Task: estimate the PBEsol result for monoclinic Ge2Si5 in Cm (at 3 GPa).
Answer: cell parameter a 16.77 angstrom, b 3.859 angstrom, lattice constant c 9.425 angstrom, ρ 3.354 g cm⁻³, mean nearest-neighbor separation 2.341 angstrom and shortest Si–X distance (X in the first shell) 2.323 angstrom

Task: estimate the TPSS result for trigonal CsAu3O2 in P-3m1 ((10-10)-plane biaxial strain: -2.25%).
Answer: harmonic average of the effective mass of holes over crystal directions 0.578 mₑ

Q: What does PET-OMat-S (machine-learned potential) give for monoclinic Ti3V3C2N4 in C2/m?
A: The bulk modulus B is 258 GPa.

Q: What does PBE give for hexagonal MgAuP in P-62m (remark: without LO-TO splitting)?
A: The highest-frequency Γ mode without LO–TO splitting is 303 1/cm.

Q: What does PBE give for Ni2GeSi in Pm?
A: The formation energy is -0.32 eV/atom.

Q: What does PBEsol give for TiTaC2 in Pmmn (+0.8% uniaxial strain along [100])?
A: The V/N is 10.5 Å³/atom.

Q: What does PBEsol give for MoW2GeSi5 in Cm?
A: The cell parameter a is 8.513 angstrom, the b is 3.217 angstrom, the lattice constant c is 9.659 angstrom, the ρ is 9.180 g cm⁻³, the mean nearest-neighbor separation is 2.598 angstrom and the lattice parameter β (conventional cell) is 112.2 °.

Q: What does PBEsol give for HfTiTaN3 in P-3m1?
A: The formation energy is -1.66 eV/atom.

Q: What does PBE give for tetragonal CsInHf2O6 in P4/mmm?
A: The cell parameter a is 4.176 angstrom, the lattice constant c is 8.183 angstrom, the ρ is 8.151 g cm⁻³, the mean nearest-neighbor separation is 2.213 angstrom, the shortest O–X distance (X in the first shell) is 1.981 angstrom and the distance from O to its farthest first-shell neighbor is 2.111 angstrom.

Q: What does rev-vdW-DF2 give for orthorhombic ordered W0.75Mo0.25Te2 in Pmm2 ((010)-plane biaxial strain: +3%)?
A: The me* is 0.58 mₑ.

Task: estimate the LDA result for fcc Ni.
Answer: V/N 10.0 Å³/atom
As measured, Ni (Fm-3m) has a volume of 10.94 Å³/atom (diffraction).

Task: estimate the PET-MAD-S 1.6 (machine-learned potential) result for trigonal Pd3TeSe5 in P31m.
Answer: elastic tensor component C44 30.72 GPa, Poisson's ratio (Hill) 0.224, isotropic aggregate VP 3.179 km/s, transverse elastic wave velocity in the polycrystal 1.897 km/s and θD from the mean sound velocity 225.1 K

Task: estimate the PBE result for AuCuSnBi in P3m1 (-1% biaxial strain in the (11-20) plane).
Answer: V/N 22.8 Å³/atom

Q: What does r²SCAN+rVV10 give for monoclinic ordered NiGe0.25Si0.75 in Pm (remark: doubtful: it includes the strain energy of another functional's geometry)?
A: The formation energy is -0.43 eV/atom.

Task: estimate the LDA result for tetragonal TaTiRu2 in P4/mmm.
Answer: average band velocity magnitude at EF 3.278 10⁵ m/s

Task: estimate the PW91 result for VRuSi in P-62m.
Answer: magnetic moment 0.19 μ_B/atom

Task: estimate the PET-OMAD-S (machine-learned potential) result for hexagonal ZrCuPb in P6_3/mmc ((0001)-plane biaxial strain: +1.2%).
Answer: V/N 19.2 Å³/atom

Q: What does MACE-MPA-0 (machine-learned potential) give for BAlN2 in P3m1?
A: The formation energy is -0.97 eV/atom.

Q: What does r2SCAN give for trigonal ordered Ga0.5Al0.5P in P3m1 (+1% [0001] uniaxial strain, lateral dimensions fixed)?
A: The harmonic average of the effective mass of holes over crystal directions is 0.335 mₑ, the energy difference ΔE with respect to the unstrained lattice is 1.223 meV/atom and the uniaxial stress (tension positive) is 1.899 GPa.

Task: estimate the PBE result for tetragonal CaPb2Sb2 in I4/mmm (at 4 GPa).
Answer: DOS near EF (about ±0.2 eV) 0.440 states/eV per atom

Q: What does PBE give for MnFePtCo in Pmmm (-1% biaxial strain in the (100) plane)?
A: The V/N is 12.5 Å³/atom.

Q: What does WC give for B2 MgSc in Pm-3m (CsCl-type before relaxation) (remark: doubtful: it includes the strain energy of another functional's geometry)?
A: The formation energy is -0.03 eV/atom.

Task: estimate the GFN1-xTB (tight binding) result for zinc-blende GaN in F-43m (+0.75% uniaxial strain along [001]).
Answer: V/N 12.9 Å³/atom
In the lab, unstrained GaN (P63mc) shows a volume of 11.52 Å³/atom (diffraction).

Q: What does PET-OMat-S (machine-learned potential) give for rhombohedral AgDyS2 in R-3m?
A: The formation energy is -1.29 eV/atom.

Q: What does PBEsol give for monoclinic Sc5In2GaN8 in Cm (+0.75% [100] uniaxial strain)?
A: The distance from N to its farthest first-shell neighbor is 2.345 angstrom and the average strain perpendicular to the loading direction is -0.150 %.

Task: estimate the PET-OMAD-S (machine-learned potential) result for BaSrPd4P4 in C2/m.
Answer: bulk modulus B 109 GPa

Q: What does SevenNet-0 (machine-learned potential) give for tetragonal ordered Zr0.5Hf0.5O2 in P4/mmm?
A: The formation energy is -3.41 eV/atom.

Q: What does PBEsol give for monoclinic LiNbO2S in Cc (+2.25% biaxial strain parallel to (001), zero out-of-plane strain)?
A: The theoretical band gap Eg is 0.73 eV.

Q: What does PBE give for monoclinic Hf5NbN6 in C2/m ((001)-plane biaxial strain: +0.75%)?
A: The cell parameter a is 14.04 angstrom, the b is 3.219 angstrom, the lattice constant c is 6.360 angstrom, the ρ is 12.71 g cm⁻³, the mean nearest-neighbor separation is 2.241 angstrom and the shortest Nb–X distance (X in the first shell) is 2.292 angstrom.

Task: estimate the PBE result for tetragonal RbWAs2F in P4/mmm.
Answer: DOS near EF (about ±0.2 eV) 0.580 states/eV per atom

Task: estimate the SevenNet-0 (machine-learned potential) result for LiCoPO4 in Pnma (+3% uniaxial strain along [010]).
Answer: V/N 10.3 Å³/atom
As measured, unstrained LiCoPO4 (Pnma) has a volume of 10.12 Å³/atom (298 K, diffraction).

Task: estimate the MACE-MPA-0 (machine-learned potential) result for orthorhombic WTaO4 in Pmn2_1 (at 12 GPa).
Answer: relative enthalpy ΔH vs. the I-4m2 polymorph -0.030 meV/atom